At the DFT (PBE) level, HgZnTe2 (space group P63mc) shows a volume of 32.9 Å³ per atom.

At the MS2 level, WHfS2Te2 (space group P-6m2) shows a density of states within about 0.2 eV of the Fermi level of 0.303 states/eV per atom.

At the SevenNet-0 (machine-learned potential) level, Mg5SnO6 (space group Cm) shows a shear modulus (Hill average) of 33.99 GPa, a Young's modulus (Hill average) of 88.40 GPa, a Poisson's ratio (Hill average) of 0.300, a longitudinal speed of sound in a polycrystal of 5.864 km/s, a transverse speed of sound in a polycrystal of 3.133 km/s and an elastic Debye temperature of 438.3 K.

According to GFN1-xTB (tight binding), Ti3NbC4 (space group P-43m) has a bulk modulus of 181 GPa.

According to hybrid DFT (HSE06), HfZr2VN4 (space group Pmm2) (on the lattice of HfZr2TiN4) has a net moment of 0.27 μB per atom.

At the MACE-MPA-0 (machine-learned potential) level, GeSi2N4 (space group Pm) shows a volume of 11.2 Å³ per atom.

At the PBE+D3(BJ) level, epsilon-indium(II) selenide (under biaxial strain of +3% in the (0001) plane) shows an energy relative to the unstrained cell of 10.29 meV/atom and a mean in-plane stress, positive in tension of 1.931 GPa.

At the SevenNet-l3i5 (machine-learned potential) level, Y2O3 (space group P-4m2) shows an elastic constant C44 of 18.33 GPa, a Poisson's ratio (Hill average) of 0.344, a longitudinal speed of sound in a polycrystal of 6.029 km/s, a transverse speed of sound in a polycrystal of 2.939 km/s and an elastic Debye temperature of 389.7 K. As measured, Y2O3 (Ia-3) has a Poisson's ratio of 0.299 (polycrystal, 99.7% dense, ultrasonic). As measured, Y2O3 (cubic, Ia-3) has a longitudinal speed of sound of 6.66 km/s (polycrystal, 298 K, resonance), a transverse speed of sound of 3.609 km/s (polycrystal, 298 K, resonance) and a Debye temperature of 465 K (single crystal).